orthorhombic MoNb₃Se₈ in Pmm2, under biaxial strain of +3% in the (010) plane | rev-vdW-DF2 (remark: doubtful) | strain-induced change in total energy: 19.04 meV/atom
MoWSe₄, sheet | DFT-PBE | E_vac − E_VBM: 5.2 eV
α-Sr3P2O8 in R-3m | MACE-MPA-0 (machine-learned potential) | average volume per atom: 13 A^3/atom [measured: volume = 12.69 Å³/atom (diffraction)]
corundum vanadium(III) oxide in R3̄c | DFT-PBE | largest on-site spin moment: 0.931 Bohr magnetons [measured: ordered moment = 1.2 μB (for V)]
orthorhombic Pb₄CoRu₃Cr₄ in Imm2 | DFT-PBE | heat of formation: 0.5 eV/atom
GaScN2 in P3m1 | MACE-MPA-0 (machine-learned potential) (remark: without LO-TO splitting) | top zone-centre optical mode: 509 1/cm
tetragonal AlGaP₂ in P4̄m2, (001) plane strained biaxially by +1%, remaining dimensions unchanged | DFT-PBE | low-frequency dielectric constant: 12
tetragonal NiPdSi₂ in P4mm, external pressure of 3 GPa | DFT-PBEsol | lowest zone-center optical phonon frequency (negative if imaginary): 158.3 1/cm
SrCaRu2O6 in I-42m | DFT-PBE (remark: without LO-TO splitting) | top zone-centre optical mode: 643 1/cm
rhombohedral Fe₂RuScO₆ in R3 | DFT-PBEsol | heat of formation: -1.7 eV/atom
hexagonal InGaO3 in P63/mmc | PBE0@PBE | calculated lowest direct band-gap energy E_dir: 4.094 eV [measured: InGaO3 (β-Ga2O3 type, C2/m): band gap = 3.3 eV (approximate)]
trigonal ZrSiC₂ in P3m1, 25% unlike-species pairs, P3m1 ordering | PET-OMat-S (machine-learned potential) | average volume per atom: 14 A^3/atom
cubic BiInCu₄ in F4̄3m | PET-OMat-S (machine-learned potential) | lowest zone-center optical phonon frequency (negative if imaginary): 67.34 1/cm
monoclinic ZnMg₅O₆ in C2/m, under biaxial strain of +2.4% in the (001) plane | PET-OMAD-S (machine-learned potential) | average volume per atom: 10 A^3/atom
orthorhombic MoNb₂ in Fmmm | PET-OMAD-S (machine-learned potential) (remark: without LO-TO splitting) | top zone-centre optical mode: 198 1/cm
tetragonal Ni₆FeMn in P4/mmm, under biaxial strain of -0.8% in the (001) plane | MEAM (force field) | strain-induced change in total energy: 1.006 meV/atom | mean biaxial stress (tension positive): -1.804 GPa